Calculated properties

## CaMgNb2B8 in Immm
DFT-r2SCAN results
cell volume per atom: 10.0 Å³ per atom

## monoclinic Al3InS6 in Cm
MACE-MPA-0 (machine-learned potential) results
cell volume per atom: 26.2 Å³ per atom

## V3TiC4 in Cmmm
DFT-HSE06 results
remark: without LO-TO splitting
maximum zone-center phonon frequency (no LO-TO splitting): 785 cm⁻¹

## CaRhAl4Si2 in P4/mmm
LAK results
electronic density of states near the Fermi level (within about 0.2 eV): 0.173 states/eV per atom

## WC-type niobium mononitride, -3% [11-20] uniaxial strain
AM05 results
cell volume per atom: 10.5 Å³ per atom
observed: unstrained NbN (P-6m2): volume 10.44 Å³/atom (diffraction)

## trigonal silver gallium telluride in P3m1, lattice parameters set to InGaTe2 values
r2SCAN+rVV10 results
lowest zone-centre optic mode frequency (negative when imaginary): -49.41 cm⁻¹

## orthorhombic silicon diselenide in Ibam, pressure: 6 GPa
DFT (LDA) results
calculated E_gap: 0.75 eV
observed: SiSe2 (phase not stated) at ambient pressure: band gap 2.4 eV

## trigonal LaHfNbO6 in P-31c
SevenNet-l3i5+D3(BJ) (machine-learned potential) results
elastic tensor component C44: 58.03 GPa
ν (Hill average): 0.317
longitudinal wave velocity of the polycrystalline aggregate: 5.643 km/s
transverse sound velocity vt of the polycrystalline aggregate: 2.919 km/s
ΘD (elastic): 400.6 K